Simulation summary

Task: estimate the r2SCAN+D4 result for antifluorite sodium monosulfide (-1% biaxial strain in the (001) plane).
Answer: volume 22 Å³ per atom
Experimentally, unstrained Na2S (Fm-3m) has a volume of 23.39 Å³/atom (diffraction).

Q: What does PBEsol give for antifluorite dilithium sulfide?
A: The lowest optical phonon at the zone centre (negative if imaginary) is 335.1 cm⁻¹.

Q: What does r2SCAN give for TaRhAl₂ (P4/mmm, no. 123)?
A: The elastic Debye temperature is 394.3 K.

Q: What does PBEsol give for zincblende zinc telluride (at 1 GPa)?
A: The volume is 27 Å³ per atom.
Experiment gives ZnTe (F-43m) at ambient pressure a volume of 28.22 Å³/atom (diffraction).

Task: estimate the revPBE result for tetragonal titanium(II) hydride.
Answer: density of states within about 0.2 eV of the Fermi level 0.373 states/eV per atom

Task: estimate the PBE result for Zr₂CP (P3̄m1, no. 164).
Answer: density of states within about 0.2 eV of the Fermi level 0.582 states/eV per atom and mean Fermi velocity 3.172 10⁵ m/s

Task: estimate the PBEsol result for 4H-Au (P63/mmc).
Answer: volume 17 Å³ per atom
Experimentally, Au (Fm-3m) has a volume of 16.88 Å³/atom (293 K, diffraction).

Q: What does GFN1-xTB (tight binding) give for ordered AlP₀.₅As₀.₅ (P4̄m2, no. 115) (+1.5% biaxial strain in the (001) plane)?
A: The volume is 22 Å³ per atom.

Task: estimate the PBEsol result for TaW₂N₃ (P6̄m2, no. 187).
Answer: resistivity at 300 K 40 μΩ cm

Q: What does PET-MAD-S 1.6 (machine-learned potential) give for zincblende cadmium(II) selenide (+0.8% biaxial strain in the (001) plane)?
A: The energy relative to the unstrained cell is 0.512 meV/atom and the mean in-plane stress, positive in tension is 0.343 GPa.

Q: What does r2SCAN give for WMo3 (P2/m)?
A: The volume is 16 Å³ per atom.

Task: estimate the PBE result for NbZrN2 (P-6m2) (remark: doubtful).
Answer: mean Fermi velocity 4.194 10⁵ m/s

Task: estimate the PBEsol result for ordered Si₀.₅Sn₀.₅ (P6̄m2, no. 187).
Answer: elastic constant C44 27.60 GPa, Poisson's ratio (Hill average) 0.249, Vickers hardness (empirical estimate) 5.628 GPa, longitudinal speed of sound in a polycrystal 4.954 km/s, transverse speed of sound in a polycrystal 2.862 km/s and elastic Debye temperature 316.2 K

Task: estimate the HSEsol result for 4H-zinc monosulfide (started as P63mc).
Answer: calculated smallest direct gap 3.374 eV
In experiments on it, the band gap is 3.85 eV (4H).

Q: What does PBEsol give for Cs₂PdC₂ (P3̄m1, no. 164)?
A: The volume is 28 Å³ per atom.
Measurements on it find a volume of 29.02 Å³/atom (diffraction).

Task: estimate the r2SCAN result for NaCl-type strontium monosulfide.
Answer: bulk modulus 52 GPa
Experimentally, SrS (Fm-3m) has a bulk modulus of 58 GPa.

Task: estimate the PBEsol result for CsCl-type ruthenium monosilicide (Pm3̄m, no. 221) (remark: doubtful).
Answer: density of states within about 0.2 eV of the Fermi level 0.127 states/eV per atom

Task: estimate the PBEsol result for CaZn₂As₂ (P3̄m1, no. 164).
Answer: lattice constant a 4.125 Å, lattice constant c 6.914 Å, density 5.227 g/cm³, mean distance to the nearest neighbour 2.598 Å, shortest distance from Ca to its first shell of neighbours 2.972 Å and longest distance from Ca to its first shell of neighbours 2.972 Å
In experiments on it, a = 4.162, c = 7.01 Å (CaAl2Si2 type, X-ray diffraction) and the density is 5.06 g/cm³ (CaAl2Si2 type, X-ray density, X-ray diffraction).

Task: estimate the RPBE result for ordered Sn₀.₂₅Si₀.₇₅ (P3m1, no. 156) (-2.4% biaxial strain in the (0001) plane, other dimensions held).
Answer: energy relative to the unstrained cell 15.14 meV/atom and mean in-plane stress, positive in tension -4.351 GPa

Q: What does PBEsol give for rock-salt ScSe (Fm-3m)?
A: The density of states within about 0.4 eV of the Fermi level is 0.575 states/eV per atom.

Task: estimate the rev-vdW-DF2 result for CrB-type nickel monoboride (+3% biaxial strain in the (001) plane).
Answer: calculated band gap 0.0 eV
Measurements on unstrained NiB (Cmcm) find a band gap of 0 eV (metallic, no gap).

Task: estimate the GW (G₀W₀@PBE) result for CsCl-type CsI (Pm-3m).
Answer: calculated band gap 5.6 eV
When it is measured, the band gap is 6.2 eV.

Q: What does GW (G₀W₀@PBE) give for rocksalt strontium monotelluride (-1.2% biaxial strain in the (110) plane)?
A: The calculated smallest direct gap is 3.450 eV.
In experiments on unstrained SrTe (Fm-3m), the smallest direct gap is 3.6 eV (optical spectroscopy).

Task: estimate the PBEsol result for stannite CZGeSe (I4̄2m, no. 121) (remark: without LO-TO splitting).
Answer: highest zone-center phonon frequency 261 cm⁻¹

Q: What does PET-MAD-S 1.6 (machine-learned potential) give for GaAl₂P₂As (P3m1, no. 156) (+1% biaxial strain in the (0001) plane)?
A: The energy relative to the unstrained cell is 2.222 meV/atom and the mean in-plane stress, positive in tension is 1.653 GPa.

Task: estimate the revTPSS result for InAl₂P₂As (I4̄m2, no. 119) (+1.5% biaxial strain in the (001) plane).
Answer: volume 23 Å³ per atom

Q: What does PBE give for lead(II) titanate (PbTiO₃) (P4mm, no. 99) (+2.25% biaxial strain in the (001) plane, other dimensions held) (remark: doubtful: it relaxed to a cell whose proportions differ from the given one's by over 8%)?
A: The calculated smallest direct gap is 2.965 eV.

Q: What does PBEsol give for cubic gallium(III) antimonide (-3% uniaxial strain along [001])?
A: The elastic Debye temperature is 254.3 K.
Experimentally, unstrained GaSb (F-43m) has a Debye temperature of 266 K (referred to 0 K).

Q: What does Tersoff (force field) give for zinc monoxide (ZnO) (F4̄3m, no. 216) (-1.5% uniaxial strain along [111])?
A: The volume is 12 Å³ per atom.
Measurements on unstrained ZnO (P63mc) find a volume of 11.90 Å³/atom (293 K, diffraction).

Task: estimate the PBEsol result for SrMg2Sb2 (P-3m1).
Answer: shear modulus (Hill average) 26.99 GPa, Young's modulus (Hill average) 66.36 GPa, elastic constant C11 79.57 GPa, elastic constant C12 26.08 GPa and elastic constant C13 22.57 GPa

Task: estimate the PBEsol result for RuAgCu₂ (P3m1, no. 156) (remark: without LO-TO splitting).
Answer: highest zone-center phonon frequency 248 cm⁻¹

Q: What does HSE06 give for zircon-type LuVO4 (I41/amd)?
A: The calculated band gap is 4.5 eV.
As measured, LuVO4 (I41/amd) has a band gap of 3.76 eV (optical absorption).